First-principles data

Compound & Symmetry & System & Theory & Remark & Result & expt. \\
\hline
FeNiP & Pm & - & PBE & - & largest atomic spin magnetic moment 2.003 μB & - \\
Ta3VO10 & Pm & - & LDA & - & atomic volume 12.9 Å³ per atom & - \\
Ca$_{3}$CdF$_{8}$ & Cmmm & -3% axial strain in the [001] direction & PBE & - & d$_{max}$ from Ca to its first coordination shell 2.409 Å; average transverse strain 1.063 % & - \\
Mg$_{2}$SnGeN$_{4}$ & Pc & ε$_{biax}$ = +0.75% in the (100) plane & PBE & - & calculated direct band gap 1.613 eV & - \\
Be$_{3}$InPAs$_{2}$ & P$\bar{6}$m2 & - & r2SCAN & - & a 3.659 Å; unit-cell edge length c 10.31 Å; theoretical density 4.481 g/cm³; average nearest-neighbor distance 2.302 Å & - \\
CoFe$_{2}$ & Fmmm & ε$_{biax}$ = -2% in the (001) plane & r2SCAN & - & magnetic moment per atom 2.40 μB per atom & - \\
Li$_{2}$AuGe & F$\bar{4}$3m & - & PBEsol & - & atomic volume 14.5 Å³ per atom & volume 14.68 Å³/atom (diffraction) \\
wurtzite cadmium(II) sulfide & P6$_{3}$mc & - & PBE & - & modulus of rigidity (Hill average) 17.06 GPa; aggregate Young's modulus Y (VRH) 46.23 GPa; C$_{11}$ 77.38 GPa; C$_{12}$ 44.10 GPa; C$_{13}$ 37.61 GPa & shear modulus 15 GPa (hexagonal, 293 K, polycrystal average from single-crystal data), Young's modulus 42 GPa (hexagonal, polycrystal, 293 K), C11 90.7 GPa, C12 52.1 GPa (hexagonal (6mm), single crystal), C13 46.38 GPa (quoted from Bolef et al.) \\
GaAl$_{4}$As$_{4}$Sb & R3m & - & PBEsol & - & frequency of the lowest Γ-point optical mode (negative values denote imaginary frequencies) 39.61 cm^-1 & - \\
2H-SiC & P63mc & -1% uniaxial strain along [11-20] & GFN1-xTB (tight binding) & - & calculated direct band gap 4.160 eV & unstrained SiC (cubic, F-43m): smallest direct gap 6.0 eV (300 K) \\
Be$_{3}$NBi & Pmmm & - & PET-OMat-S (machine-learned potential) & - & E$_{form}$ 0.03 eV/atom & - \\
Cd$_{4}$As$_{2}$S & P3m1 & - & LAK & - & density of states N(E) averaged over approximately E$_{F}$ ± 0.2 eV 0.056 states/eV per atom & - \\
TiGeO$_{4}$ & Cmmm & - & MACE-MPA-0 (machine-learned potential) & - & modulus of rigidity (Hill average) 111.4 GPa; aggregate Young's modulus Y (VRH) 279.2 GPa & - \\
InAlO3 & Pm-3m & - & revTPSS & doubtful & density of states N(E) averaged over approximately E$_{F}$ ± 0.2 eV 0.225 states/eV per atom & - \\
ordered AlAs$_{0.75}$Sb$_{0.25}$ & Pmm2 & (100) in-plane biaxial strain of -2.4%, no out-of-plane cell relaxation & PBE & - & strain energy per atom 14.55 meV atom⁻¹; avg. in-plane stress (+ = tension) -4.010 GPa & - \\
PrVO3 & Pm-3m & - & SevenNet-l3i5 (machine-learned potential) & - & atomic volume 12.2 Å³ per atom & volume 11.77 Å³/atom (diffraction) \\
Zn$_{2}$NiO$_{3}$ & P$\bar{3}$m1 & - & LDA & - & magnetic moment per atom 0.00 μB per atom & - \\
VC (vanadium monocarbide) & P$\bar{6}$m2 & ε$_{biax}$ = +1% in the (0001) plane & r2SCAN & - & density of states N(E) averaged over approximately E$_{F}$ ± 0.2 eV 0.358 states/eV per atom; mean Fermi velocity ⟨v$_{F}$⟩ 3.615 10⁵ m/s; spin polarisation near the Fermi level 12.35 %; largest atomic spin magnetic moment 0.798 μB; strain energy per atom 3.371 meV atom⁻¹; avg. in-plane stress (+ = tension) 5.805 GPa & - \\
Ta$_{3}$TiSi$_{8}$ & C222 & -1.2% axial strain in the [010] direction & r2SCAN & - & a 8.429 Å; b-axis lattice constant 8.514 Å; unit-cell edge length c 4.790 Å; theoretical density 7.878 g/cm³; average nearest-neighbor distance 2.513 Å; shortest Si–neighbor distance in the first coordination shell 2.477 Å & - \\
Li$_{2}$LaIn & Fm$\bar{3}$m & - & LDA & doubtful & density of states N(E) averaged over approximately E$_{F}$ ± 0.2 eV 0.293 states/eV per atom; mean Fermi velocity ⟨v$_{F}$⟩ 3.666 10⁵ m/s & - \\
LiGaO$_{2}$ (lithium gallium oxide) & P4$_{1}$2$_{1}$2 & cell parameters taken from LiAlO$_{2}$ & HSE06@PBE & - & calculated band gap 5.26 eV & LiGaO2 (Pna21): optical gap 5.6 eV (at an unstated temperature, on a sample made by ion exchange) \\
AlIn$_{4}$GaTe$_{3}$Se$_{3}$ & - & freestanding sheet, +0.75% equibiaxial in-plane strain & PBEsol & doubtful & electron affinity χ 3.97 eV & - \\
GaAl$_{6}$N$_{7}$ & R3m & ε$_{biax}$ = +1.5% in the (0001) plane & LDA & - & effective mass of electrons 0.38 m_e & - \\
MgCdSiGeO$_{6}$ & R3 & - & r2SCAN & - & hole effective mass (harmonic mean over directions) 2.085 m_e & - \\